When Li2CuSn (F-43m) is measured, a = 6.282 Å (powder X-ray diffraction). DFT (r2SCAN) gives Li2CuSn (F-43m) a lattice constant a of 6.251 Å.
DFT (r2SCAN) predicts that In6As5N (P31m, trigonal) has a lattice constant a of 7.231 Å and a lattice constant c of 6.852 Å.
DFT-PBE gives tellurium on the sulfur site in cobalt sulfide (Co3S4) (Fd-3m, cubic) (6.25% Te doping) a lattice constant a of 9.360 Å, a mean distance from the doped site to its 4 nearest neighbours of 2.477 Å and a change in volume per atom of 2.354 %.
DFT-PBE gives nitrogen on the oxygen site (site 5 of 6) in magnesium zinc oxide (MgZnO2) (Cm, monoclinic) (8.33% N doping) a lattice constant a of 11.91 Å, a lattice constant b of 3.311 Å, a lattice constant c of 7.740 Å, a mean distance from the doped site to its 4 nearest neighbours of 2.032 Å and a change in volume per atom of 0.849 %.